{"compound": "tetragonal SnSi4Ge5", "space_group": "I-4, tetragonal", "method": "PET-OMat-S (machine-learned potential)", "G_VRH [GPa]": 46.44, "E_VRH [GPa]": 112.6, "single-crystal elastic constant C11 [GPa]": 118.5, "single-crystal elastic constant C12 [GPa]": 34.29, "single-crystal elastic constant C13 [GPa]": 42.62, "single-crystal elastic constant C33 [GPa]": 111.4}
{"compound": "GeSi2N4", "space_group": "Pm", "system": "-3% uniaxial strain along [001], other dimensions held", "method": "PBE", "m_e* [m_e]": 0.41}
{"compound": "Ru", "system": "-1.5% equibiaxial strain in (10-10)", "method": "EAM (force field)", "strain energy [meV per atom]": 15.35, "average in-plane normal stress (+ tensile, − compressive) [GPa]": -12.93}
{"compound": "cubic NbP", "space_group": "F-43m, cubic", "method": "r2SCAN", "remark": "doubtful: it includes the strain energy of another functional's geometry", "energy difference ΔE with respect to the I41md phase [meV per atom]": 936.8}
{"compound": "trigonal MnPt2Se3", "space_group": "P-3m1, trigonal", "system": "at the lattice parameters of Pt2HgSe3", "method": "PBEsol", "near-Fermi-level density of states (DOS, window half-width ≈ 0.4 eV) [states/eV per atom]": 0.331, "spin polarization ratio near the Fermi energy [%]": -44.27, "largest on-site spin moment [μ_B]": 4.365}
{"compound": "KBBF (KBe2BO3F2)", "space_group": "R32", "system": "-2.25% biaxial strain in the (0001) plane", "measured": "unstrained KBe2BO3F2 (R32): optical gap 8.43 eV (UV absorption edge)", "method": "PBE0@PBE", "calculated VBM–CBM gap [eV]": 8.42}
{"compound": "ZrTaC2", "space_group": "P4/mmm", "method": "PBEsol", "a-axis lattice constant [angstrom]": 3.221, "c lattice constant [angstrom]": 4.529, "crystal density [g/cm³]": 10.47, "average nearest-neighbor distance ⟨d_NN⟩ [angstrom]": 2.265, "minimum first-shell distance around C [angstrom]": 2.265, "longest C bond length in the first coordination shell [angstrom]": 2.277}
{"compound": "rhombohedral CrYO3", "space_group": "R-3c, rhombohedral", "system": "-0.5% equibiaxial strain in (0001)", "method": "PBE", "average volume per atom [Å³ per atom]": 11.0}
{"compound": "tetragonal PtCoRuSi6", "space_group": "I4mm, tetragonal", "method": "PBE", "average volume per atom [Å³ per atom]": 14.7}
{"compound": "rock-salt TiC", "space_group": "Fm-3m, cubic", "measured": "density 4.938 g/cm³ (cubic), a = 4.319 Å (NaCl type)", "method": "PBE", "crystal density [g/cm³]": 4.879, "average nearest-neighbor distance ⟨d_NN⟩ [angstrom]": 2.168, "a-axis lattice constant [angstrom]": 4.336, "average distance from the Ti site to its 6 nearest neighbors [angstrom]": 2.168}
{"compound": "hexagonal Co3Zr3Ge2Si", "space_group": "P-6, hexagonal", "system": "at the lattice parameters of Ti3Co3Ge2Si", "method": "PBEsol", "near-Fermi-level density of states (DOS, window half-width ≈ 0.2 eV) [states/eV per atom]": 0.631}
{"compound": "trigonal CuScS2", "space_group": "P3m1, trigonal", "system": "under 6 GPa pressure", "measured": "CuScS2 (P3m1) at ambient pressure: band gap 2.05 eV (powder, diffuse reflection spectroscopy)", "method": "LDA", "calculated VBM–CBM gap [eV]": 0.71}
{"compound": "Hf2Cd", "space_group": "I4/mmm", "method": "PBEsol", "remark": "without LO-TO splitting", "highest Γ-point phonon frequency [cm⁻¹]": 144}
{"compound": "orthorhombic ZnNiMg", "space_group": "Imma, orthorhombic", "system": "under uniaxial strain of -1.5% in the [100] direction", "method": "SevenNet-l3i5 (machine-learned potential)", "strain energy [meV per atom]": 1.046, "uniaxial stress (+ tensile, − compressive) [GPa]": -1.547}
{"compound": "cristobalite SiO2", "space_group": "P41212, tetragonal", "measured": "SiO2 (amorphous): electron mass 0.5 m_e (film, tunnelling effective mass, thermally grown thin oxide, Fowler-Nordheim tunnelling)", "method": "LDA", "m_e* [m_e]": 0.53}
{"compound": "orthorhombic Ge3Si7", "space_group": "Imm2, orthorhombic", "method": "GFN1-xTB (tight binding)", "directionally averaged hole effective mass (harmonic mean) [m_e]": 0.228, "G_VRH [GPa]": 42.02, "E_VRH [GPa]": 107.2, "Poisson's ratio (Voigt–Reuss–Hill average)": 0.276, "estimated Vickers hardness (empirical correlation) [GPa]": 6.346}
{"compound": "reidite (ZrSiO4)", "space_group": "I41/a, tetragonal", "system": "-1% equibiaxial strain in (100)", "method": "PET-OMAD-S (machine-learned potential)", "strain energy [meV per atom]": 2.393, "average in-plane normal stress (+ tensile, − compressive) [GPa]": -3.974}
{"compound": "tetragonal SnTaBa2O6", "space_group": "P4/mmm, tetragonal", "method": "PBEsol", "E_form [eV per atom]": -2.62}
{"compound": "monoclinic Ni2Pt2GeSi3", "space_group": "Pm, monoclinic", "system": "+2% equibiaxial strain in (010)", "method": "PBE", "near-Fermi-level density of states (DOS, window half-width ≈ 0.2 eV) [states/eV per atom]": 0.367, "strain energy [meV per atom]": 6.299, "average in-plane normal stress (+ tensile, − compressive) [GPa]": 3.597}
{"compound": "PdCuNiSn", "space_group": "F-43m", "system": "at 7.5 GPa", "method": "PBEsol", "a-axis lattice constant [angstrom]": 6.014, "crystal density [g/cm³]": 10.61, "average nearest-neighbor distance ⟨d_NN⟩ [angstrom]": 2.604, "minimum first-shell distance around Sn [angstrom]": 2.604, "longest Sn bond length in the first coordination shell [angstrom]": 2.604, "volume change [%]": -4.032}
{"compound": "trigonal NbVCN", "space_group": "P3m1, trigonal", "system": "+3% equibiaxial strain in (0001)", "method": "PET-OMat-S (machine-learned potential)", "average volume per atom [Å³ per atom]": 10.4}
{"compound": "cubic Al4Ag12PtGd6", "space_group": "Im-3m, cubic", "method": "PBE+U", "average volume per atom [Å³ per atom]": 21.3}
{"compound": "hexagonal BaGe", "space_group": "P63/mmc, hexagonal", "system": "NiAs-type starting geometry", "method": "r2SCAN", "near-Fermi-level density of states (DOS, window half-width ≈ 0.2 eV) [states/eV per atom]": 0.886, "average v_F [10⁵ m/s]": 4.608, "energy difference ΔE with respect to the Cmcm phase [meV per atom]": 593.0}
{"compound": "tetragonal KCsNO8I", "space_group": "I-4m2, tetragonal", "system": "under uniaxial strain of -1.2% in the [110] direction", "method": "PBE", "average volume per atom [Å³ per atom]": 19.5}
{"compound": "HfTiV4H8", "space_group": "I-4", "system": "at 16 GPa", "method": "r2SCAN", "average volume per atom [Å³ per atom]": 7.2}
{"compound": "tetragonal AlInSb2", "space_group": "P-4m2, tetragonal", "system": "-0.75% equibiaxial strain in (001)", "method": "PBEsol", "a-axis lattice constant [angstrom]": 4.439, "c lattice constant [angstrom]": 6.353, "crystal density [g/cm³]": 5.111, "average nearest-neighbor distance ⟨d_NN⟩ [angstrom]": 2.701, "minimum first-shell distance around Al [angstrom]": 2.672, "longest Al bond length in the first coordination shell [angstrom]": 2.672}
{"compound": "hexagonal NbNaSe2", "space_group": "P63/mmc, hexagonal", "system": "+1.2% equibiaxial strain in (0001)", "measured": "unstrained NbNaSe2 (P63/mmc): a = 3.476, c = 15.366 Å (diffraction)", "method": "PBEsol", "a-axis lattice constant [angstrom]": 3.559, "c lattice constant [angstrom]": 14.77, "crystal density [g/cm³]": 5.616, "average nearest-neighbor distance ⟨d_NN⟩ [angstrom]": 2.692, "minimum first-shell distance around Nb [angstrom]": 2.617, "longest Nb bond length in the first coordination shell [angstrom]": 2.617}
{"compound": "hexagonal CrMoB4", "space_group": "P6/mmm, hexagonal", "system": "+2.25% strain along the [1-100] axis, no transverse cell relaxation", "method": "SevenNet-l3i5 (machine-learned potential)", "strain energy [meV per atom]": 6.634, "uniaxial stress (+ tensile, − compressive) [GPa]": 11.12}
{"compound": "cubic ZnCuBe4", "space_group": "F-43m, cubic", "method": "PET-OMat-S (machine-learned potential)", "E_form [eV per atom]": -0.09}
{"compound": "triclinic Zn4S2SeTe", "space_group": "P1, triclinic", "system": "ordered, space group P1, 58% unlike pairs", "method": "HSE03", "calculated VBM–CBM gap [eV]": 1.59}
{"compound": "B2 AgLi", "measured": "a = 3.168 Å (CsCl type), density 5.99 g/cm³ (CsCl type)", "method": "PBEsol", "a-axis lattice constant [angstrom]": 3.109, "crystal density [g/cm³]": 6.342, "average nearest-neighbor distance ⟨d_NN⟩ [angstrom]": 2.693, "minimum first-shell distance around Ag [angstrom]": 2.693, "longest Ag bond length in the first coordination shell [angstrom]": 2.693}
{"compound": "MgO", "system": "+1.5% strain along the [110] axis, no transverse cell relaxation", "measured": "unstrained MgO (rocksalt, Fm-3m): highest zone-centre phonon 396.5 cm⁻¹ (single crystal, 295 K, infrared reflectance)", "method": "PBE", "remark": "without LO-TO splitting", "highest Γ-point phonon frequency [cm⁻¹]": 375}